r2SCAN run on Bi1 Cu6 Pd12 in R-3 finished: enthalpy of formation = -0.1 eV per atom
r2SCAN run on Ba1 C2 Ni1 in Amm2 finished: conduction-band effective mass = 1.20 m_e
r2SCAN+rVV10 run on Gd1 O3 Rb3 in C2/m finished: volume = 24 Å3/atom
HSE06 run on B8 Ca2 O15 in P-1 finished: theoretical bandgap energy = 3.4 eV
r2SCAN run on Co2 Ta2 Ti3 in C2/m finished: average volume of titanium atoms by Bader partitioning = 11.2 Å³, average volume of tantalum atoms by Bader partitioning = 19.5 Å³, average volume of cobalt atoms by Bader partitioning = 17.3 Å³
r2SCAN + spin-orbit coupling run on Au1 Br5 Rb6 in C2/m finished: hole-band spin splitting = 0.00 meV, spin-splitting parameter α of the valence band = 0.00 eV Å, spin splitting of the conduction band = 0.00 meV, conduction band spin splitting parameter α_c = 0.00 eV Å
r2SCAN run on In12 La4 Pd1 in Im-3m (remark: metallic, and in good metals electrons carry most of the heat) finished: Pugh's ductility index (B/G) = 1.57, P-wave velocity V_P = 3.86 km s⁻¹, S-wave velocity V_S = 2.27 km s⁻¹, mean acoustic wave velocity = 2.51 km s⁻¹, θ_D = 252 K, κ_L,min = 0.53 W/(m K)
r2SCAN run on Cr2 Mn1 Sc1 Se6 in R3 finished: J_s = 0.55 T, electron spin polarisation at ε_F = 100 %
r2SCAN+rVV10 shifted to the HSE06 gap run on C11H11NO5Zn in P-1 finished: long-wavelength limit of the optical refractive index n_∞ = 1.68, high-frequency dielectric constant ε_∞ = 2.83, index of refraction at 589 nm = 1.72, zero-frequency electronic birefringence Δn(0) = 0.144, Δn at 589 nm = 0.152, Abbe coefficient = 28
r2SCAN+rVV10 run on C4H13GaN2 in P-1 finished: principal component of the electric field gradient at the gallium site = -17.4 ×10²¹ V/m², η_Q(Ga) = 0.59, size of the Ga NMR quadrupolar coupling C_Q = 72.0 MHz, position of the highest-frequency peak in the gallium NQR spectrum = 38.0 MHz
r2SCAN run on Ca2 Pd5 Si3 in Ibam finished: avg. Bader charge (Ca) = 1.46 e, avg. Bader charge (Pd) = -0.93 e, avg. Bader charge (Si) = 0.58 e
r2SCAN run on LaRhPdAs2 in P4/nmm finished: average volume of lanthanum atoms by Bader partitioning = 21.1 Å³, average volume of rhodium atoms by Bader partitioning = 18.2 Å³, average volume of palladium atoms by Bader partitioning = 18.8 Å³, average volume of arsenic atoms by Bader partitioning = 18.7 Å³
r2SCAN+rVV10 shifted to the HSE06 gap run on Cs2 O2 Pd1 Rb1 in Pnnm finished: long-wavelength limit of the optical refractive index n_∞ = 2.02, high-frequency dielectric constant ε_∞ = 4.09, index of refraction at 589 nm = 1.90, zero-frequency electronic birefringence Δn(0) = 0.070, Δn at 589 nm = 0.342, photon energy hν at the 1 per micron onset of direct absorption = 1.85 eV
r2SCAN run on Nb2BeB in Amm2 finished: CIELAB lightness L* = 76, a* (CIELAB colour) = 1, CIELAB yellow-blue coordinate b* = 3, chroma (C*_ab) = 3
r2SCAN run on Mg3 Mn1 N4 in Pmn21 finished: incompressibility = 134 GPa
r2SCAN+rVV10 run on Ba2 In3 Pa1 Te6 in C2/m finished: first-neighbor distance r(Pa–Te) = 3.01 Å, first-neighbor distance r(In–Te) = 3.26 Å, first-neighbor distance r(Ba–Te) = 3.44 Å
r2SCAN run on Co3 Rh1 Zr4 in R-3m finished: enthalpy of formation = -0.4 eV per atom
r2SCAN run on Co1 La2 Sn4 in Amm2 finished: density of states at the Fermi level with spin-orbit coupling = 0.41 per eV per atom
r2SCAN+U run on Ba4 Mn2 O7 in Cmce finished: electron mass parallel to the b-axis = 2.5 m_e, electron effective mass along a = 3.2 m_e, electron effective mass along c = 9.7 m_e
r2SCAN shifted to the HSE06 gap run on sodium selenate (Na2SeO4) in Fddd finished: refractive index along the a axis at 589 nm = 1.61, refractive index along the b axis at 589 nm = 1.63, refractive index along the c axis at 589 nm = 1.59 [measured: refractive index 1.534 (powder, at 589 nm, greatest principal value, grain immersion), refractive index 1.52 (powder, at 589 nm, middle principal value, grain immersion)]
r2SCAN shifted to the HSE06 gap run on BaZrV2O8 in P-3m1 finished: long-wavelength limit of the optical refractive index n_∞ = 1.93, high-frequency dielectric constant ε_∞ = 3.72, index of refraction at 589 nm = 1.98, zero-frequency electronic birefringence Δn(0) = 0.067, Δn at 589 nm = 0.066, Abbe coefficient = 25
r2SCAN run on Ir1 Mg1 Nb1 Zn1 in F-43m finished: Pugh's ductility index (B/G) = 2.75, P-wave velocity V_P = 5.00 km s⁻¹, S-wave velocity V_S = 2.48 km s⁻¹, mean acoustic wave velocity = 2.78 km s⁻¹, θ_D = 331 K, κ_L,min = 0.89 W/(m K)
r2SCAN+rVV10 run on Co1 Nb1 Te2 in P21/c finished: elastic modulus c46 = -9.3 GPa
r2SCAN run on Cs2GaH5 in I4mm finished: VB1–VB2 splitting = 2.63 eV